Calculated properties

1. Li2ZrN2 [P63mc]: DFT-r2SCAN energy of formation -1.13 eV per atom
2. hexagonal C3Mo2Ti2Zn(0001) surface [P63/mmc]: DFT-r2SCAN surface energy 1.86 J/m²
3. zinc-blende BeS [F-43m]: DFT-r2SCAN volume 14.5 Å³ per atom
4. Ba2CuO(PO4) [Pbcm]: DFT-HSE06 calculated band gap 3.35 eV
5. cubic Al3Ca(110) surface [Pm-3m]: DFT-r2SCAN surface energy 0.74 J/m²
6. trigonal AsMg3P [P3m1], H interstitial: the study of a defect (r²SCAN+rVV10, against HSE06's band edges) defect's formation energy in mid-gap, under the growth that favours it 1.73 eV
7. triclinic BFHO4V [P-1]: r²SCAN+U+rVV10 density 2.64 g/cm³, energy above competing phases 82 meV/atom
8. cubic AlGa3Ni4 [Im-3m]: DFT-PBEsol shear modulus 55 GPa, Young's modulus 149 GPa
9. LaP3O9 [C2221]: DFT-r2SCAN mean surface energy of the equilibrium shape 0.61 J/m², share of the equilibrium shape on its main form of face 52 %, flatness of the equilibrium shape 1.07, elongation of the equilibrium shape 1.28, sphericity of the equilibrium shape 0.86, formation energy of a 5 nm particle -2.654 eV per atom
10. Al3SbTe6 [P-31c], (10-10) surface: DFT-r2SCAN (remark: may be polar) surface energy 0.18 J/m²
11. tetragonal Si11TeY16 [P-4]: DFT-r2SCAN density 4.49 g/cm³, energy above competing phases 30 meV/atom, cohesive energy 5.13 eV/atom, states at Fermi level 0.67 per eV per atom
12. trigonal Ni3Pd3Ti2 [P3m1]: DFT-r2SCAN net moment 0.00 μB per atom
13. trigonal Li2O2Sr [P-3m1]: DFT-r2SCAN volume 12.0 Å³ per atom
14. W2SeS3 [P-6m2]: r²SCAN+rVV10 density 8.02 g/cm³, energy above competing phases 10 meV/atom, cohesive energy 5.60 eV/atom
15. monoclinic GeO6Sn2 [P21/c]: DFT-HSE06 calculated least direct gap 3.22 eV, calculated band gap with spin-orbit coupling 3.21 eV
16. Sr3Al10Si2 [C2/m], (110) surface: DFT-r2SCAN surface energy 0.75 J/m²
17. cubic Al6O12SeSr4 [I-43m]: r²SCAN+U, at the ground state's structure estimated depth of Ce³⁺'s 5d level below the conduction band 0.15 eV
18. tetragonal Si4W3 [I4/mmm]: DFT-r2SCAN net moment 0.00 μB per atom
19. ScBO [P-3m1]: r²SCAN+rVV10 density 3.34 g/cm³, cohesive energy 6.61 eV/atom, states at Fermi level 0.092 per eV per atom
20. Pb15NiS32 [I4], (112) surface, no spin: DFT-r2SCAN (remark: may be polar) surface energy 0.34 J/m²
21. orthorhombic AlCuTe2 [Pna21]: DFT-HSE06 calculated band gap 2.14 eV [experimental value: AlCuTe2 (I-42d): band gap = 2.06 eV]
22. triclinic Bi16O49Si11Ti [P1]: DFT-HSE06 energy of formation -2.00 eV per atom
23. cubic O7Pa2Sr2(211) surface [Fd-3m]: DFT-r2SCAN surface energy 1.29 J/m²
24. orthorhombic NScTi2 [Cmmm]: DFT-r2SCAN volume 15.1 Å³ per atom